{"compound": "Cl2HK", "space_group": "I4/mcm", "method": "LAK", "computed bandgap [eV]": 6.34}
{"compound": "AlAs2Ga2InSb2", "space_group": "Cm", "method": "PBE0+SOC", "computed bandgap [eV]": 1.33}
{"compound": "Ba2TiS2Se2", "space_group": "I4/mmm", "system": "on the lattice of Ba2HfS2Se2", "method": "DFT-PBEsol", "computed bandgap [eV]": 0.00}
{"compound": "cuprite (Cu2O)", "system": "(111) plane strained biaxially by +3%, remaining dimensions unchanged", "method": "DFT-HSE06", "computed bandgap [eV]": 1.87, "experimental value": "unstrained Cu2O (cuprite, Pn-3m): band gap 2.17 eV"}
{"compound": "In2Se6Zn3", "space_group": "R3", "method": "evGW0@r²SCAN", "computed bandgap [eV]": 2.13}
{"compound": "GaIn3P4", "space_group": "Pm", "method": "DFT-HSE06", "computed bandgap [eV]": 1.47, "experimental value": "In0.75Ga0.25P (P63mc): band gap 1.6 eV (nanostructure, 10 K, photoluminescence assigned to band-to-band emission)"}
{"compound": "Al4Cu3Ru", "space_group": "P4/mmm", "method": "DFT-PBEsol", "computed bandgap [eV]": 0.00}
{"compound": "NZnZr2", "space_group": "R-3m", "method": "DFT-r2SCAN", "computed bandgap [eV]": 0.00}
{"compound": "ReSSe3W", "space_group": "Pmn2_1", "method": "DFT-HSE06", "computed bandgap [eV]": 0.00}
{"compound": "As3Ga2In2P", "space_group": "R3m", "method": "DFT-HSE06", "computed bandgap [eV]": 0.58}
{"compound": "CsGaSe2", "space_group": "C2/c", "method": "r²SCAN+D3(BJ)-ATM", "computed bandgap [eV]": 2.96}
{"compound": "Pb4SSe2Te", "space_group": "P4/mmm", "method": "DFT-HSE06", "computed bandgap [eV]": 0.57}
{"compound": "Na2Se5", "space_group": "C2/m", "method": "DFT-PBEsol", "remark": "doubtful: the gap is so narrow that the bands may be crossed or inverted", "computed bandgap [eV]": 0.04}
{"compound": "HfS2Te2Zr", "space_group": "P-3m1", "system": "biaxial ε∥ = +0.5%, (0001) plane", "method": "DFT-HSE06", "computed bandgap [eV]": 0.00}
{"compound": "rhombohedral perovskite KNbO3", "method": "QSGW", "computed bandgap [eV]": 4.78}
{"compound": "Ge3N4", "space_group": "P31c", "method": "DFT-PBEsol", "computed bandgap [eV]": 2.19}
{"compound": "SiGe", "space_group": "Pmma", "system": "+4.5% biaxial strain in the (010) plane, other dimensions held", "method": "LDA (VWN)", "computed bandgap [eV]": 0.00, "experimental value": "Si0.5Ge0.5 (alloy, amorphous): optical gap 1.43 eV (film, hydrogenated a-Si,Ge:H, about 50 at.% Ge, magnetron sputtered, Tauc plot)"}
{"compound": "MnFeAl2", "space_group": "P4/mmm", "system": "+1% biaxial strain in the (100) plane", "method": "PBEsol+DMFT", "computed bandgap [eV]": 0.00}
{"compound": "Ag2SeSnTe2", "space_group": "Cmc2_1", "method": "HISS", "computed bandgap [eV]": 0.97}
{"compound": "SrLu2S2H4", "space_group": "I4/mmm", "method": "DFT-HSE06", "computed bandgap [eV]": 1.22}
{"compound": "Ca2Cu3Si", "space_group": "R-3m", "system": "on the lattice of Ca2Ir3Si", "method": "DFT-PBEsol", "computed bandgap [eV]": 0.00}
{"compound": "InGaAlP3", "space_group": "Cm", "method": "DFT-PBEsol", "computed bandgap [eV]": 1.42}
{"compound": "CaO3Zr", "space_group": "Cmcm", "method": "DFT-PBEsol", "computed bandgap [eV]": 2.94}
{"compound": "AgF6Rb2Rh", "space_group": "Fm-3m", "method": "OFR2", "computed bandgap [eV]": 1.56}
{"compound": "Y2InAlN4", "space_group": "P3m1", "method": "DD-RSH-CAM", "computed bandgap [eV]": 2.20}
{"compound": "AsI4P3Te4", "space_group": "P3m1", "method": "SCAN+rVV10", "computed bandgap [eV]": 0.89}
{"compound": "GeTiZr", "space_group": "P4/nmm", "method": "HSE12", "computed bandgap [eV]": 0.00}
{"compound": "CsCl-type FeSi", "system": "biaxial ε∥ = +2%, (001) plane", "method": "DFT-HSE06", "computed bandgap [eV]": 0.00, "experimental value": "unstrained FeSi (P213): band gap 0.04 eV (approximate value, correlation-induced gap)"}
{"compound": "AlGa3P4", "space_group": "P-4m2", "system": "in the Ga3AlAs4 lattice", "method": "DFT-PBEsol", "computed bandgap [eV]": 1.13}
{"compound": "Al2PSb", "space_group": "R3m", "method": "DFT-HSE06", "computed bandgap [eV]": 0.98}
{"compound": "F2NaS2", "space_group": "C2/m", "method": "DFT-HSE06", "computed bandgap [eV]": 0.00}
{"compound": "Al2CuLiTe4", "space_group": "I-4", "method": "DFT (LDA)", "computed bandgap [eV]": 1.63}